At the RPBE level, NaCl-type HfC shows a mean atomic volume of 12.7 A^3/atom.

At the DFT-r2SCAN level, RbFe2S3 in Cmcm (-0.8% uniaxial strain along [100]) shows a calculated electronic band gap of 0.00 eV.

According to DFT-PBEsol, L12 Pd₃Fe has a mean atomic volume of 14.0 A^3/atom.

According to DFT-PBE, Mg₂TiGeO₆ in R3 (on the lattice of Mg2SnGeO6) (remark: doubtful) has a hole eff. mass (directional harmonic avg.) of 4.411 m_0.

According to rSCAN, fluorite-type CoSi₂ (-1% biaxial strain in the (001) plane) has an electronic density of states near the Fermi level (within about 0.2 eV) of 0.322 states/eV per atom and a mean Fermi velocity ⟨v_F⟩ of 7.910 10⁵ m/s.

According to RPBE, Fe3CoB4 in Pm (-3% uniaxial strain along [010]) has a magnetization M of 0.47 Bohr magnetons per atom.

According to SCAN, Cd2STe in R-3m (remark: doubtful: it includes the strain energy of another functional's geometry) has a ΔH_f of -0.44 eV atom⁻¹.

At the DFT-r2SCAN level, Sr₂VTaO₆ in I4/m shows a magnetization M of 0.00 Bohr magnetons per atom.

At the DFT-PBEsol level, LaOs₃Si₂ in P6/mmm (-1% uniaxial strain along [11-20]) shows a mean atomic volume of 16.6 A^3/atom.

According to PET-OMAD-S (machine-learned potential), TaTiAl₂ in I4/mmm has a ΔH_f of -0.34 eV atom⁻¹.

At the PET-OMAD-S (machine-learned potential) level, Ag₂Zn in I4/mmm shows a mean atomic volume of 15.6 A^3/atom.

According to rigid-ion Morse (force field), TiO2 in P42/nmc (at 2 GPa) (remark: doubtful: it relaxed to a cell whose proportions differ from the given one's by over 8%) has a mean atomic volume of 11.3 A^3/atom. Experiment gives TiO2 (P42/mnm) at ambient pressure a volume of 10.41 Å³/atom (diffraction).

According to DFT-PBEsol, BaPbSn₂O₆ in P4/mmm has a m_e* of 0.22 m_0.

According to DFT-PBE, B3 ZnO (-1% biaxial strain in the (111) plane) has a strain energy E_s of 2.342 meV per atom and an average in-plane normal stress (+ tensile, − compressive) of -2.301 GPa.

According to PET-OMat-S (machine-learned potential), Al₂NP in R3m has a ΔH_f of -0.70 eV atom⁻¹.

According to DFT-PBEsol, CSi₇ in Amm2 (-0.5% uniaxial strain along [010]) has an electronic density of states near the Fermi level (within about 0.2 eV) of 0.108 states/eV per atom, a strain energy E_s of 0.237 meV per atom and an applied uniaxial stress (σ > 0 for tension) of -0.893 GPa.

According to DFT-PBEsol, TaNBr in Cmmm (at 6 GPa) has an electronic density of states near the Fermi level (within about 0.2 eV) of 0.414 states/eV per atom.

According to DFT-r2SCAN, Hf₂N₂O in Cc has an average distance from the Hf site to the atoms in its nearest-neighbour shell of 2.155 Å.

At the DFT-PBE level, ZrVMn in Imma (+1.5% uniaxial strain along [010]) shows a longest center-to-vertex distance in the Mn coordination polyhedron of 2.527 Å and a mean transverse normal strain of -0.501 %.

At the PET-OMAD-S (machine-learned potential) level, AgSbTeSe in R3m shows a C44 of 26.40 GPa, a Poisson's ratio ν_H in the Hill approximation of 0.349, a longitudinal wave velocity of the polycrystalline aggregate of 3.483 km s⁻¹, a transverse wave speed c_T in a polycrystalline solid of 1.677 km s⁻¹ and a θ_D^el of 192.5 K.

At the HSE03 level, Zr₂GeSiO₈ in Cmm2 shows a calculated electronic band gap of 4.04 eV.

According to DFT (LDA), B2 WMo has an electronic density of states near the Fermi level (within about 0.2 eV) of 0.525 states/eV per atom and a mean Fermi velocity ⟨v_F⟩ of 6.331 10⁵ m/s.

According to HSE06@PBE, Li2TaNbO6 in Cm has a calculated E_g^dir of 5.143 eV.

According to DFT-r2SCAN, wurtzite BN (+2.4% biaxial strain in the (0001) plane) (remark: without LO-TO splitting) has an ω_max(Γ) of 1112 cm^-1. Measurements on unstrained BN (hexagonal, AA' stacking, P63/mmc) find a highest zone-centre phonon of 1367 cm⁻¹ (infrared spectroscopy).

According to MACE-MPA-0 (machine-learned potential), SnSiO₄ in P2₁ (+0.8% biaxial strain in the (100) plane) has a strain energy E_s of 0.333 meV per atom and an average in-plane normal stress (+ tensile, − compressive) of 0.373 GPa.

According to DFT-PBEsol, MnCoP in Pnma has an a of 5.772 Å, a lattice parameter b of 3.413 Å, a c of 6.596 Å, a mass per unit volume of 7.403 g/cm3 and an average nearest-neighbour interatomic distance of 2.230 Å. Experimentally, it has a = 5.96, b = 3.49, c = 6.717 Å (diffraction, on the paper's own axes).

At the DFT (LDA) level, InGa₃O₆ in R3 (+2% biaxial strain in the (0001) plane) shows a calculated E_g^dir of 2.287 eV. Experiment gives In0.5Ga1.5O3 (alloy, monoclinic beta-Ga2O3 type (dominant), C2/m) a band gap of 4.55 eV (film).

According to DFT-PBEsol, Co₂Ni₂PbGe in P3m1 (at 5 GPa) has an a of 4.001 Å, a c of 5.436 Å, a mass per unit volume of 11.35 g/cm3, an average nearest-neighbour interatomic distance of 2.367 Å, a minimum first-shell distance around Ge of 2.258 Å and a longest center-to-vertex distance in the Ge coordination polyhedron of 2.431 Å.

At the DFT-PBE level, wurtzite SiC (started as wurtzite) (remark: doubtful: it includes the strain energy of another functional's geometry) shows a relative energy vs. the P3m1 polymorph of 3.91 meV per atom.

According to PBE+D4, NaBiO₂ in C2/c (+0.75% uniaxial strain along [001]) has a mean atomic volume of 15.5 A^3/atom. Experiment gives unstrained NaBiO2 (C2/c) a volume of 15.60 Å³/atom (diffraction).

At the DFT-PBE level, W₂Co₃Si in P6₃/mmc shows a maximum local spin moment of 0.000 μ_B.

According to MACE-MPA-0+D3(BJ) (machine-learned potential), Sn₉Si₇ in Cm (+3.6% biaxial strain in the (001) plane) has a mean atomic volume of 28.1 A^3/atom.